Q: What does DFT-LDA give for Zr6HfCN6 [No. 8] ((100) in-plane biaxial strain of +0.75%)?
A: The unit-cell edge length a is 10.11 Å, the b lattice parameter is 4.567 Å, the c is 7.234 Å, the mass density is 8.250 g/cc, the average nearest-neighbor distance is 2.253 Å and the minimum first-shell coordination distance d_min of Hf is 2.225 Å.

Task: estimate the rev-vdW-DF2 result for W2SeTe3 [P3m1] (-2.4% uniaxial strain along [11-20]).
Answer: calculated lowest direct bandgap 0.953 eV

Q: What does DFT (PBE) give for LiAuRe2O8 [I-4]?
A: The me* is 0.76 mₑ.

Q: What does DFT (PBE) give for SrHfO3 (strontium hafnate) [No. 74]?
A: The calculated lowest direct bandgap is 4.105 eV.
Measurements on SrHfO3 (Pnma) find a band gap of 6.1 eV (film, spectroscopic ellipsometry).

Q: What does PBE+D3(BJ) give for 1T-SnSSe ((0001) in-plane biaxial strain of -0.5%)?
A: The strain perpendicular to the (0001) plane is 0.473 %.

Task: estimate the mBJ result for Ge3Hf3N8 [No. 6].
Answer: me* 0.36 mₑ

Task: estimate the MACE-MPA-0 (machine-learned potential) result for Ag7Au [No. 25].
Answer: ΔHf -0.02 eV/atom

Task: estimate the HSE06@PBE result for CdTe2 [No. 205].
Answer: calculated energy gap 0.96 eV
Experiment gives CdTe2 (Pa-3) a band gap of 1.08 eV (film, indirect gap).

Q: What does DFT (PBE) give for Cd2PCl [No. 156] (remark: without LO-TO splitting)?
A: The maximum zone-center phonon frequency (no LO-TO splitting) is 290 cm^-1.

Q: What does HSE06 hybrid DFT give for tetragonal BTO [No. 99] ((110) in-plane biaxial strain of -1.2%)?
A: The calculated energy gap is 3.29 eV.
When unstrained BaTiO3 (perovskite, P4mm) is measured, the band gap is 3.22 eV.

Q: What does LAK give for ordered Sn0.1Ge0.2Si0.7 [No. 160]?
A: The me* is 0.29 mₑ.

Task: estimate the DFT (PBE) result for IrLaSi3 [No. 107].
Answer: ΔHf -0.80 eV/atom

Q: What does PET-MAD-S 1.6 (machine-learned potential) give for BeSiN2 (beryllium silicon nitride) [No. 187] (remark: without LO-TO splitting)?
A: The maximum zone-center phonon frequency (no LO-TO splitting) is 1066 cm^-1.

Task: estimate the DFT (PBEsol) result for NbHf2TiO8 [No. 65] (under biaxial strain of +2.4% in the (001) plane, other dimensions fixed) (remark: doubtful).
Answer: DOS near EF (about ±0.4 eV) 0.304 states/eV per atom and DOS spin polarization near EF 58.49 %

Q: What does PBE+U give for Co3Sr2O5 [No. 12]?
A: The net spin moment is 0.00 μ_B/atom.

Task: estimate the DFT-LDA result for Ni2Fe3Mn3 [No. 99].
Answer: calculated energy gap 0.00 eV